Computed values

Within r²SCAN, AuAgIn (space group F-43m) is found to have a lattice constant a of 6.431 Å, a density of 10.48 g/cm³ and a mean distance to the nearest neighbour of 2.785 Å.

TiNbN2 (space group P-6m2) was studied in GGA-PBEsol, where its elastic constant C13 equals 116.9 GPa, its elastic constant C33 equals 792.3 GPa, its elastic constant C44 equals 147.0 GPa, its Drude plasma energy (mean over directions) equals 3.483 eV, its Drude plasma energy (in the basal plane) equals 3.806 eV and its Drude plasma energy (along c) equals 2.724 eV. As measured, Ti0.5Nb0.5N (alloy, Fm-3m) has a plasma energy of 8.57 eV (film, ellipsometry) and a plasma energy of 8.67 eV (film, ellipsometry).

Li2ZrN2 (space group P-3m1) (+2% uniaxial strain along [11-20]) was studied in PET-OMat-S (machine-learned potential), where its energy relative to the unstrained cell equals 3.970 meV/atom and its uniaxial stress, positive in tension equals 6.118 GPa.

hcp Ca (space group P63/mmc) (started as Cmcm) was studied in GGA-PBE, where its theoretical band gap equals 0.0 eV. Experiment gives Ca (Fm-3m) a band gap of 0 eV (a metal, no gap).

ordered Sc0.5Al0.5N (space group P-4m2) was studied in GGA-PBEsol, where its volume equals 12 Å³ per atom.

VZr2N3 (space group P-3m1) was studied in PET-OMat-S (machine-learned potential), where its volume equals 11 Å³ per atom.

Within GGA-PBEsol, Y2C (diyttrium carbide) (space group R-3m) (+4.5% (0001) biaxial strain, out-of-plane dimension fixed) is found to have a density of states within about 0.2 eV of the Fermi level of 1.067 states/eV per atom, a mean Fermi velocity of 1.921 10⁵ m/s, a Drude plasma energy (mean over directions) of 2.199 eV, a Drude plasma energy (in the basal plane) of 2.509 eV, a Drude plasma energy (along c) of 1.384 eV and a resistivity times mean free path, ρλ (mean over directions) of 18.92 10⁻¹⁶ Ω m².

2H-aluminum nitride (at 2 GPa) was studied in GGA-PBEsol (remark: without LO-TO splitting), where its highest zone-center phonon equals 726 cm⁻¹. Experiment gives AlN (F-43m) a highest zone-centre phonon of 646 cm⁻¹ (film, infrared spectroscopic ellipsometry).

Within GGA-PBEsol, ordered Mg0.5Zn0.5Se (space group R3m) is found to have a long-wavelength refractive index (mean over directions) of 2.452.

Within LDA, shandite-type Ni3Pb2Se2 (remark: doubtful: it includes the strain energy of another functional's geometry) is found to have a formation energy of -0.3 eV per atom.

Within PET-OMAD-S (machine-learned potential), Al2NP (space group P3m1) (remark: without LO-TO splitting) is found to have a highest zone-center phonon of 665 cm⁻¹.

Within PET-OMAD-S (machine-learned potential), zinc-blende beryllium telluride (at 6 GPa) is found to have a bulk modulus of 82 GPa. When BeTe (zinc blende (B3), F-43m) at ambient pressure is measured, the bulk modulus is 66.8 GPa (powder, 300 K).

hexagonal La2O3 (space group P-3m1) was studied in PET-OMAD-S (machine-learned potential) (remark: doubtful: it relaxed to a cell whose proportions differ from the given one's by over 8%), where its volume equals 16 Å³ per atom. In the lab, La2O3 (Ia-3) shows a volume of 18.62 Å³/atom (diffraction).

wurtzite lithium iodide was studied in PBEsol+SOC (remark: doubtful: it includes the strain energy of another functional's geometry), where its energy relative to the rocksalt structure equals 10.46 meV/atom.

Within PET-OMAD-S (machine-learned potential), cubic zirconium monocarbide (at 1.5 GPa) is found to have a volume of 13 Å³ per atom. As measured, ZrC (Fm-3m) at ambient pressure has a volume of 12.98 Å³/atom (298 K, diffraction).

LuAuGe (space group P63mc) was studied in GGA-PBEsol (remark: doubtful), where its density of states within about 0.2 eV of the Fermi level equals 0.141 states/eV per atom.